Computed values

r²SCAN+D4 run on Nb4Te3Br5 (space group P1) finished: E_f = -0.9 eV/atom
DFT-r2SCAN run on BaLa9Al2N8 (space group P4mm) (remark: the magnetic order is undecided) finished: total magnetic moment per atom = 0.0 Bohr magnetons per atom
DFT-r2SCAN run on MgCdBe2S4 (space group Pc) finished: computed bandgap = 3.5 eV
DFT-r2SCAN run on Zr2MnGe2 (210) surface (space group P4/mbm) finished: surface energy σ = 1.7 J m-2
DFT-r2SCAN run on α-molybdic anhydride (010) surface finished: surface energy σ = 0.1 J m-2
DFT-r2SCAN run on MoMn7As4 (space group P4mm) finished: bulk modulus B = 89 GPa
r²SCAN+rVV10 run on Co3TiTa2Te6 (space group P31m) finished: crystallographic density D_x = 7.89 g/cc, cohesive energy = 4.75 eV/atom
DFT-r2SCAN run on Ruddlesden-Popper dibarium stannate finished: crystal elongation from the Wulff construction = 1, flatness of the Wulff construction = 1.6, percentage of total facet area from the dominant form in the equilibrium morphology = 46 %, surface energy weighted by Wulff facet area fractions = 0.80 J m-2, 5 nm particle formation energy = -2.495 eV/atom, sphericity of the Wulff shape = 0.85
DFT-r2SCAN run on Zr6Pd16In7 (space group Fm-3m), carbon interstitial defect finished: C binding energy (one added atom) = 1.51 eV, volume change on inserting one C atom = -1.3 Å3, net cell magnetic moment change ΔM for one added C atom = 0.00 Bohr magnetons
DFT-r2SCAN run on NaGdTiO4 (space group P-421m) finished: computed bandgap = 3.0 eV
DFT-r2SCAN run on Li3Zn4NbS8 (space group P2) finished: total magnetic moment per atom = 0.0 Bohr magnetons per atom
DFT-r2SCAN run on SrPdBN (space group P4/nmm) finished: average volume per atom = 15 Å^3/atom
DFT-r2SCAN run on Ti2RuIr2GeSi (space group I212121) finished: average volume per atom = 15 Å^3/atom
DFT-HSE06 run on GaAl3O6 (space group P21/c) finished: computed direct gap E_g^dir = 5.95 eV, computed electronic band gap E_g with SOC included = 5.78 eV, crystallographic density D_x = 4.27 g/cc, E_hull (compound itself excluded from the hull) = 11 meV per atom; vs expt.: GaAl3O6 (alloy, R-3c): band gap 7.88 eV (film, XPS energy-loss onset)
r²SCAN+rVV10 run on Hg2GeSiAs4 (space group I-4) finished: E_f = 0.0 eV/atom
r²SCAN+U run on diiron trioxide (space group C2/m) finished: largest local moment = 3.91 Bohr magnetons, saturation magnetization = 0.00 T, energy change from FM to the most stable non-FM ordering = -255 meV per magnetic atom; vs expt.: Fe2O3 (spinel, Fd-3m): saturation magnetisation 0.524 T (cation-deficient spinel, varies with heat treatment and atmosphere); Fe2O3 (α, R-3c): ordered moment 4.9 μB (for Fe)
DFT-r2SCAN run on Hf5Ge4 (space group Pnma) finished: average volume per atom = 19 Å^3/atom
r²SCAN+rVV10 run on BaPaW2N6 (space group P4/mmm) finished: average volume per atom = 15 Å^3/atom
DFT-PBEsol run on BaSr4Be2TiN6 (space group P4/nmm) finished: average volume per atom = 17 Å^3/atom
r²SCANh run on Bi3CuGe5MoO18 (space group P1) finished: total magnetic moment per atom = 0.0 Bohr magnetons per atom
DFT-r2SCAN run on LaInN2 (space group R-3m) finished: E_f = -0.7 eV/atom
r²SCAN+rVV10 run on Cd2SiAs2Br2 (space group P-4m2) finished: computed bandgap = 0.5 eV
derived from r²SCAN, and from the RPA on the lowest face (on RPBE's orbitals, with r²SCAN's relaxation) run on PaAl3 (space group Pm-3m) finished: shear modulus × atomic spacing / surface energy (RPA) = 11.9
DFT-r2SCAN run on LiCuAl (space group P3m1) finished: mean linear thermal expansion coefficient at 300 K within the full quasi-harmonic approximation (r2SCAN) = 20.9 ×10⁻⁶ K⁻¹, fraction of the positive contribution to thermal expansion canceled by modes with negative Grüneisen parameters at 300 K (r2SCAN) = 0.00 %
DFT-r2SCAN run on Li12CH16 (space group I-43m) finished: bulk modulus B = 22 GPa
DFT-r2SCAN run on Hf4ZrNi15 (space group P4/mmm) finished: total magnetic moment per atom = 0.0 Bohr magnetons per atom
r²SCAN+rVV10 run on thallium indium selenide (space group R-3m) finished: crystallographic density D_x = 7.42 g/cc, E_hull (compound itself excluded from the hull) = 16 meV per atom, cohesive energy = 3.25 eV/atom; vs expt.: TlInSe2 (tetragonal, I4/mcm): density 7.18 g/cm³ (single crystal, 293 K)
r²SCAN+rVV10 run on CsPb5ScO12 (101) surface (space group C2/m) finished: semilocal ionization energy = 6.44 eV, electron affinity χ from a semilocal functional = 5.30 eV
r²SCAN+U run on Ca3Mg21Mn4O32 (110) surface (space group Cmmm) finished: surface energy σ = 1.0 J m-2
r²SCANh run on ordered inverse spinel Mg2MnO4 finished: average volume per atom = 10 Å^3/atom
DFT-r2SCAN run on SrTa4O11 (space group P6322), nonmagnetic calculation finished: average volume per atom = 13 Å^3/atom; vs expt.: SrTa4O11 (P6322): volume 13.05 Å³/atom (295 K, diffraction)
r²SCAN+rVV10 run on Na7InCl8 (space group P4/mmm) finished: total magnetic moment per atom = 0.0 Bohr magnetons per atom